* tetragonal MoSn2 in I4/mcm: hybrid DFT (HSE06) mean density of states in a window of roughly ±0.2 eV centred on E_F 0.264 states/eV per atom, modulus of rigidity (Hill average) 95.42 GPa, Young's modulus E in the Hill approximation 231.6 GPa, c11 264.1 GPa, c12 58.28 GPa, c13 70.24 GPa
* wurtzite aluminum nitride, sheared by +1.12% between the [0001] and [11-20] axes: DFT (r2SCAN) low-frequency dielectric constant 8.2; vs lab value: unstrained AlN (P63mc): static permittivity 8.8 (at 10 GHz)
* monoclinic Cd2Nb2S7 in C2/m: DFT (r2SCAN) computed energy gap 0.57 eV
* orthorhombic TaMoCo2 in Cmmm: vdW-DF2 formation energy per atom -0.05 eV/atom
* V4NbC4 in I4/m: DFT (r2SCAN) lowest zone-center optical phonon frequency (negative if imaginary) 147.3 cm⁻¹
* alpha-quartz SiO2 in P3221, -1% biaxial strain in the (0001) plane: DFT (r2SCAN) (remark: without LO-TO splitting) maximum zone-center phonon frequency (no LO-TO splitting) 1162 cm⁻¹; vs lab value: unstrained SiO2 (P3221): highest zone-centre phonon 1157 cm⁻¹ (1.5 K, infrared reflectivity fit)
* rhombohedral ScInSSe in R3m: DFT-PBEsol lowest zone-center optical phonon frequency (negative if imaginary) 48.38 cm⁻¹
* tetragonal HfSc3Ti4P4 in I4mm: DFT (r2SCAN) average volume per atom 16.4 Å^3/atom
* orthorhombic ordered Sr0.5Ca0.5PtGa2 in Amm2: DFT (r2SCAN) calculated density 8.048 g cm⁻³, ⟨d_NN⟩ 2.680 Å, a-axis lattice constant 7.256 Å, lattice parameter b 4.200 Å, c-axis lattice parameter 10.79 Å, average Ca-site bond length (13 nearest neighbors) 3.288 Å
* stannite CCdTS in I-42m: DFT-PBEsol average volume per atom 20.7 Å^3/atom
* CdGeBi2 in I-42d: DFT (r2SCAN) calculated density 7.186 g cm⁻³, ⟨d_NN⟩ 2.796 Å, a-axis lattice constant 6.621 Å, c-axis lattice parameter 12.71 Å, average Bi-site bond length (4 nearest neighbors) 2.831 Å
* monoclinic YCuAg in C2/m: DFT-PBEsol lowest zone-center optical phonon frequency (negative if imaginary) 93.50 cm⁻¹, λ_e-ph 0.268, electron mean free path (EMFP) at 300 K 9.254 nm
* triclinic Mg6SO3Se2 in P1, (100)-plane biaxial strain: +3%: hybrid DFT (HSE06) computed energy gap 2.49 eV
* tetragonal ordered MgSe0.2Te0.8 in I-4m2, (001)-plane biaxial strain: -3%: PET-OMAD-S (machine-learned potential) average volume per atom 31.1 Å^3/atom
* monoclinic Sr4GeTeI2 in P2/m, +3% axial strain along [100] at fixed cross-section: DFT-PBEsol lowest zone-center optical phonon frequency (negative if imaginary) 23.42 cm⁻¹
* Mg3PBr3 in Pm-3m: DFT-PBEsol (remark: without LO-TO splitting) maximum zone-center phonon frequency (no LO-TO splitting) 254 cm⁻¹
* CaMgTe2 in R-3m, -3.6% biaxial strain in the (0001) plane: HSE06+BSE refractive index at λ = 589 nm from the Bethe–Salpeter equation 3.114
* orthorhombic ScRuGa in Imma: PET-OMat-S (machine-learned potential) modulus of rigidity (Hill average) 48.10 GPa, Young's modulus E in the Hill approximation 128.6 GPa, Poisson's ratio (Voigt–Reuss–Hill average) 0.337, aggregate compressional wave velocity V_P 5.243 km/s, polycrystalline shear wave velocity 2.599 km/s, Debye temperature derived from elastic moduli 339.3 K
* tetragonal BaRh2GaAs in I4mm, (100)-plane biaxial strain: -0.5%: MS-PBEl mean density of states in a window of roughly ±0.2 eV centred on E_F 0.259 states/eV per atom
* hexagonal pentacopper silicide in P-62m, uniaxial strain ∥ [11-20]: -3%: HISS average volume per atom 11.8 Å^3/atom
* hexagonal MgCdZnS3 in P6_3mc: r2SCAN+rVV10 effective mass of electrons 0.20 m₀
* monoclinic SrGa4O7 in C2/c, uniaxial strain ∥ [001]: -0.8%: DFT-PBEsol lowest zone-center optical phonon frequency (negative if imaginary) 70.40 cm⁻¹
* cubic MgHfNiZn in F-43m: DFT-PBEsol mean density of states in a window of roughly ±0.2 eV centred on E_F 0.541 states/eV per atom, average Fermi velocity 3.975 10⁵ m/s, modulus of rigidity (Hill average) 53.99 GPa, Young's modulus E in the Hill approximation 140.3 GPa, c11 160.4 GPa, c12 94.94 GPa
* hexagonal LaTeF in P-6m2: DFT (r2SCAN) lowest zone-center optical phonon frequency (negative if imaginary) 113.8 cm⁻¹, orientation-averaged phonon thermal conductivity at 300 K 6.092 W/mK, 300 K lattice thermal conductivity (LTC) transverse to the c axis 5.616 W/mK, κ_ph ∥ c at 300 K 7.042 W/mK, directionally averaged lattice thermal conductivity at 300 K without isotope scattering 6.269 W/mK
* tetragonal SiS2 in I-42d, +0.8% biaxial strain in the (110) plane: SOGGA11 average volume per atom 26.8 Å^3/atom; vs lab value: unstrained SiS2 (I-42d): volume 21.34 Å³/atom (diffraction)
* tetragonal ordered Ta0.8Nb0.2W in P4/mmm: DFT-PBEsol formation energy per atom -0.09 eV/atom
* ilmenite-type magnesium metagermanate, (10-10)-plane biaxial strain: -1.5%: DFT (r2SCAN) average volume per atom 9.5 Å^3/atom; vs lab value: unstrained MgGeO3 (R-3): volume 9.67 Å³/atom (diffraction)
* orthorhombic Nb3MoRu2 in Cmmm, (001)-plane biaxial strain: +0.75%: DFT-PBEsol (remark: without LO-TO splitting) maximum zone-center phonon frequency (no LO-TO splitting) 247 cm⁻¹
* calcite-type zinc carbonate, (11-20)-plane biaxial strain: -1%: DFT (r2SCAN) a-axis lattice constant 4.625 Å, c-axis lattice parameter 14.81 Å, calculated density 4.514 g cm⁻³, ⟨d_NN⟩ 1.443 Å, shortest C nearest-neighbour distance 1.284 Å, maximum first-shell bond length around carbon 1.284 Å; vs lab value: unstrained ZnCO3 (smithsonite, R-3c): a = 4.653 Å, density 4.4 g/cm³
* Cs3RbAu2P2 in Pm, +3% biaxial strain in the (001) plane: PET-MAD-S 1.6 (machine-learned potential) average volume per atom 34.9 Å^3/atom
* trigonal MgHg2Zn3Se6 in P3m1: r2SCAN+D3(BJ)-ATM average volume per atom 25.2 Å^3/atom
* MgO in Fm-3m: PBEsol+D3 average volume per atom 9.3 Å^3/atom; vs lab value: volume 9.33 Å³/atom (298 K, diffraction)